| crystal | symmetry | case | method | remark | result | experimental value |
|---|---|---|---|---|---|---|
| hexagonal HfWRuC | P-6m2 | neutral C_i, 32-atom supercell, elemental reference states | PET-MAD-S 1.6 (machine-learned potential) | - | E_f -0.15 eV | - |
| Sn2O3 | - | two-dimensional (2D) nanosheet | DFT-HSE06 | - | E_vac − E_CBM 3.02 eV | - |
| orthorhombic AuCu5Zn2 | Pbam | Ni_Au, 1 out of 4 | DFT-HSE06 | - | density of states within about 0.4 eV of the Fermi energy 0.225 states/eV per atom | - |
| trigonal HfPt2S2Se4 | P3m1 | neutral V_S (next to 3 Hf), 36-atom supercell, elemental reference states | r²SCAN+D3(BJ) | - | E_f 4.75 eV | - |
| cubic Ti2C | - | - | LDA (VWN) | - | density of states within about 0.4 eV of the Fermi energy 0.556 states/eV per atom | - |
| tetragonal Nb3Cu | P4/nmm | neutral V_Nb (next to 1 Cu and 13 Nb), supercell of 32 atoms | DFT-HSE06 | - | density of states within about 0.4 eV of the Fermi energy 0.698 states/eV per atom | - |
| Hf2CuGa | Fm-3m | - | DFT-r2SCAN | - | E_form -0.30 eV per atom | - |
| hexagonal CoPt2 | P-62m | Ni_Pt (12-fold site), 1 out of 18 | DFT-HSE06 | doubtful: the reference from which the result counts may be unsound | substitution energy E_sub -2.02 eV | - |
| tetragonal K4Ru2OCl10 | I4/mmm | Ca_K (12-fold site), doped with 12.5% calcium | DFT-PBEsol | - | a-axis length 7.072 Å; unit-cell parameter c 16.84 Å; volume change per atom -1.284 % | - |
| PtNiCu3 | Imm2 | (110) surface, 4.2 Å film | DFT-r2SCAN | - | theoretical band gap 0.00 eV | - |
| orthorhombic PuSi | Pnma | (001) slab, slab thickness = 5.6 Å | DFT-PBEsol | - | magnetization M 2.99 μB per atom | - |
| BiRhBr6 | - | two-dimensional (2D) nanosheet | vdW-DF2 | - | E_vac − E_CBM 5.10 eV | - |
| orthorhombic SnZrS3 | Pnma | - | DFT-HSE06 | - | a-axis length 9.520 Å; lattice constant b 3.730 Å; unit-cell parameter c 14.26 Å; volumetric mass density 4.017 g/cm³; mean distance to the closest neighbouring atom 2.560 Å; minimum nearest-neighbour distance 2.536 Å | a = 9.188, b = 3.717, c = 13.839 Å (diffraction, on the paper's own axes), density = 4.302 g/cm³ (orthorhombic, calculated from X-ray cell) |
| rhombohedral Cs3K2AuAs2 | R-3m | (11-20) slab, slab thickness = 6.0 Å | HISS | doubtful: the result may have an error that comes from the set-up or the analysis | theoretical band gap 0.22 eV | - |
| tetragonal Cu8Se | I4/mmm | - | DFT-r2SCAN | - | theoretical band gap 0.00 eV | - |
| monoclinic Cs2Zn2STe2 | C2/m | - | DFT-PBEsol | without LO-TO splitting | maximum zone-center phonon frequency (no LO-TO splitting) 352 cm-1 | - |
| CuPt-ordered In0.5Ga0.5Sb | R3m | (11-20) slab, slab thickness = 6.7 Å | DFT (LDA) | - | E_vac − E_CBM 4.69 eV | - |
| triclinic PbSnSTe | P-1 | neutral S_Sn, supercell of 32 atoms | DFT-r2SCAN | - | theoretical largest gap near E_F 0.343 eV; theoretical energy gap between occupied and unoccupied states 0.343 eV | - |
| hexagonal MoN2 | P-6m2 | As_N, 1 out of 36 | vdW-DF2 | - | substitution energy E_sub 3.58 eV | - |
| tetragonal Sr4Nb3O10 | I4/mmm | Ba_Sr (9-fold site), 1 out of 8 | r²SCAN-L | - | density of states within about 0.4 eV of the Fermi energy 0.269 states/eV per atom | - |
| CdHg4SSe4 | I-4m2 | (100) surface, 4.3 Å film | DFT-PBEsol | - | surface energy σ 0.19 J/m² | - |
| orthorhombic Cd2GeAs4 | Pnma | Ga_Cd, 1 out of 8 | DFT-r2SCAN | - | theoretical largest gap near E_F 0.385 eV; theoretical energy gap between occupied and unoccupied states 0.000 eV | - |
| cubic Co2ZnSi | Fm-3m | (110) slab, slab thickness = 3.9 Å | MACE-MPA-0 (machine-learned potential) | - | surface energy σ 1.41 J/m² | - |
| Mg4Hf2Zr2Cu3AgIn4 | Cmm2 | - | BEEF-vdW | doubtful: it includes the strain energy of another functional's geometry | energy of mixing ΔE_mix (reference states: Mg4Hf4Cu3AgIn4 and Mg4Zr4Cu3AgIn4, both in space group P-43m) -1.54 meV per atom | - |